Calculated properties

Compound	Space group	Case	measured	Method	Remark	Result
NaLiNi(PO4)F	P21/c	at 300 K	-	r2SCAN+U	-	phononic part of the thermal conductivity for heat flow along the crystallographic a axis 2.2 W/(m·K); LTC along the b-axis 2.4 W/(m·K); c-axis lattice thermal conductivity 2.6 W/(m·K)
IrMnSrO$_6$	#149	calculated at 300 K	-	r2SCAN+U	-	phononic part of the thermal conductivity 7.1 W/(m·K); κ$_{lat}$ without phonon-isotope scattering 7.1 W/(m·K); lattice thermal conductivity at a grain size of 100 nm 4.8 W/(m·K); phononic thermal diffusivity 3.1 mm²/s; C$_V$ 2.32 MJ/(m³ K); specific-heat-weighted anharmonic phonon linewidth in percent of frequency 1.0
Ca$_5$Sb$_3$F	#140	calculated at 300 K	-	r2SCAN+rVV10	-	phononic part of the thermal conductivity for heat flow along the crystallographic a axis 1.2 W/(m·K); LTC along the b-axis 1.2 W/(m·K); c-axis lattice thermal conductivity 1.4 W/(m·K)
MgTiSiO5	Cc	at 600 K	-	r2SCAN	-	phononic part of the thermal conductivity 2.8 W/(m·K); κ$_{lat}$ without phonon-isotope scattering 2.8 W/(m·K); lattice thermal conductivity at a grain size of 100 nm 2.6 W/(m·K); phononic thermal diffusivity 0.84 mm²/s; C$_V$ 3.31 MJ/(m³ K); specific-heat-weighted anharmonic phonon linewidth in percent of frequency 7.3
Ba2Sr2Fe4O11	Cmmm	at 300 K	-	r2SCAN+U	metallic, and in good metals electrons carry most of the heat; the lattice part leaves out scattering by electrons, so may be too high	phononic part of the thermal conductivity for heat flow along the crystallographic a axis 3.3 W/(m·K); LTC along the b-axis 3.3 W/(m·K); c-axis lattice thermal conductivity 4.7 W/(m·K)
Y$_2$MnO$_8$As	#119	calculated at 600 K	-	r2SCAN+U	-	phononic part of the thermal conductivity 5.1 W/(m·K); κ$_{lat}$ without phonon-isotope scattering 5.1 W/(m·K); lattice thermal conductivity at a grain size of 100 nm 4.1 W/(m·K); phononic thermal diffusivity 1.8 mm²/s; C$_V$ 2.88 MJ/(m³ K); specific-heat-weighted anharmonic phonon linewidth in percent of frequency 3.4
KSb$_2$	#12	calculated at 300 K	-	r2SCAN+rVV10	-	phononic part of the thermal conductivity 1.1 W/(m·K); κ$_{lat}$ without phonon-isotope scattering 1.1 W/(m·K); lattice thermal conductivity at a grain size of 100 nm 0.89 W/(m·K); phononic thermal diffusivity 0.94 mm²/s; C$_V$ 1.16 MJ/(m³ K); specific-heat-weighted anharmonic phonon linewidth in percent of frequency 2.8
Sr3CaIr2O9	P21/c	at 300 K	-	r2SCAN	-	phononic part of the thermal conductivity 2.8 W/(m·K); κ$_{lat}$ without phonon-isotope scattering 2.8 W/(m·K); lattice thermal conductivity at a grain size of 100 nm 2.0 W/(m·K); phononic thermal diffusivity 1.1 mm²/s; C$_V$ 2.55 MJ/(m³ K); specific-heat-weighted anharmonic phonon linewidth in percent of frequency 2.5
cobalt monoboride (CoB)	#62	calculated at 300 K	thermal conductivity = 17 W/(m K)	r2SCAN	-	phononic part of the thermal conductivity 37 W/(m·K); κ$_{lat}$ without phonon-isotope scattering 37 W/(m·K); lattice thermal conductivity at a grain size of 100 nm 22 W/(m·K); phononic thermal diffusivity 9.4 mm²/s; C$_V$ 3.91 MJ/(m³ K); specific-heat-weighted anharmonic phonon linewidth in percent of frequency 0.71
CdBi$_2$GeO$_6$	#60	calculated at 300 K	-	r2SCAN	-	phononic part of the thermal conductivity for heat flow along the crystallographic a axis 0.93 W/(m·K); LTC along the b-axis 0.66 W/(m·K); c-axis lattice thermal conductivity 1.3 W/(m·K)
Ba$_3$Se$_2$S	#15	calculated at 300 K	-	r2SCAN+rVV10	-	phononic part of the thermal conductivity 4.8 W/(m·K); κ$_{lat}$ without phonon-isotope scattering 4.9 W/(m·K); lattice thermal conductivity at a grain size of 100 nm 3.0 W/(m·K); phononic thermal diffusivity 4.2 mm²/s; C$_V$ 1.16 MJ/(m³ K); specific-heat-weighted anharmonic phonon linewidth in percent of frequency 1.6
AgCaSb	#62	calculated at 300 K	thermal conductivity = 0.59 W/(m K) (polycrystal, 98% dense, 300 K, less the electrons' part, laser flash with Dulong-Petit heat capacity)	r2SCAN	-	phononic part of the thermal conductivity for heat flow along the crystallographic a axis 0.62 W/(m·K); LTC along the b-axis 0.58 W/(m·K); c-axis lattice thermal conductivity 0.61 W/(m·K)
AlIn$_4$AgTe$_8$	#111	calculated at 600 K	-	r2SCAN+rVV10	-	phononic part of the thermal conductivity for heat flow along the crystallographic a axis 0.94 W/(m·K); LTC along the b-axis 0.94 W/(m·K); c-axis lattice thermal conductivity 0.53 W/(m·K)
PbCdK$_2$	#63	calculated at 300 K	-	r2SCAN	-	phononic part of the thermal conductivity for heat flow along the crystallographic a axis 0.58 W/(m·K); LTC along the b-axis 0.56 W/(m·K); c-axis lattice thermal conductivity 0.69 W/(m·K)
Sr$_2$CoB$_2$O$_6$	#12	calculated at 600 K	-	r2SCAN+U	-	phononic part of the thermal conductivity 2.0 W/(m·K); κ$_{lat}$ without phonon-isotope scattering 2.1 W/(m·K); lattice thermal conductivity at a grain size of 100 nm 1.8 W/(m·K); phononic thermal diffusivity 0.65 mm²/s; C$_V$ 3.16 MJ/(m³ K); specific-heat-weighted anharmonic phonon linewidth in percent of frequency 4.8
Ta$_4$FeNiO$_{12}$	#65	calculated at 600 K	-	r2SCAN+U	-	phononic part of the thermal conductivity 3.2 W/(m·K); κ$_{lat}$ without phonon-isotope scattering 3.2 W/(m·K); lattice thermal conductivity at a grain size of 100 nm 2.7 W/(m·K); phononic thermal diffusivity 0.97 mm²/s; C$_V$ 3.33 MJ/(m³ K); specific-heat-weighted anharmonic phonon linewidth in percent of frequency 7.5